DFT results

TlPbAl3SiO8 [#7] by DFT (r2SCAN) → E_hull (compound itself excluded from the hull) 9 meV/atom
Cs2CdSnSe4 [C2/c] by r2SCAN+rVV10 → average volume per atom 35.4 A^3/atom
CaTi2SnO6 [#146] by r2SCAN with the gap of HSE06, with independent particles → 633 nm k value of the film 0.00, n_film(633 nm) 2.54
Ba3Y4O9 [R3] by DFT (PBEsol) → E_f -3.27 eV per atom
Li4Mo3CrSi4B4P16 [R3m] by hybrid DFT (HSE06) → maximum local moment m_max 1.47 μB, saturation magnetisation μ_0M_s 0.00 T
Ga2TaNb3O12 [#12] by DFT (r2SCAN) → high-frequency dielectric constant 7.01, minimum optical vibrational frequency -59 cm^-1, highest zone-centre phonon wavenumber with the longitudinal-optical (LO) correction 845 cm^-1, maximum refractive index n over all polarization directions 3.01, maximum principal value of the niobium Born effective charge tensor 12.19 e
TiWO5 [#2] by r2SCAN+U → K0 136 GPa
Ge4Se [Immm] by DFT (r2SCAN) → K0 43 GPa
RbTe2O6 [#12] by hybrid DFT (HSE06) → calculated band-gap energy 1.59 eV
CsCuPTeSe2 [P21/c] by DFT (r2SCAN) → average volume per atom 31.9 A^3/atom
infinite-layer SrFeO2 [#123] by r2SCAN+U → mass per unit volume 5.25 g/cm3, E_hull (compound itself excluded from the hull) 26 meV/atom
AgAlP2Se3S3 [P-3] by HSE06+D3 (remark: relaxed again to a c axis 14% shorter than its try's, with a line 90% as strong at 287 cm⁻¹) → HSE06 frequency of the most intense IR mode 567 cm^-1
BiInSi2Te6 [P312] by r2SCAN+rVV10 → shear modulus μ 14 GPa, E 35 GPa
ScMg9N2 [#160] by DFT (r2SCAN) → phonon contribution to the resistivity at T = 300 K along the best-conducting axis 7.47 uOhm cm, resistivity anisotropy ρ_max/ρ_min 17.86, r2SCAN electron-phonon resistivity at 77 K in the Ziman approximation 1.35 uOhm cm, phonon-limited (1/ρ)(dρ/dT) at T = 300 K from r2SCAN 0.384 % per K, Drude mean free time of electrons at 300 K from the r2SCAN functional 21.9 fs, plasma energy ħω_p (r2SCAN) 4.52 eV
Ti3Ag [#221] by r2SCAN+rVV10 → average volume per atom 17.2 A^3/atom [experimental value: Ti3Ag (P4/mmm): volume = 17.31 Å³/atom (diffraction)]
Ta5Nb4Ni28 [#12] by DFT (r2SCAN) → total magnetic moment per atom 0.00 μB/atom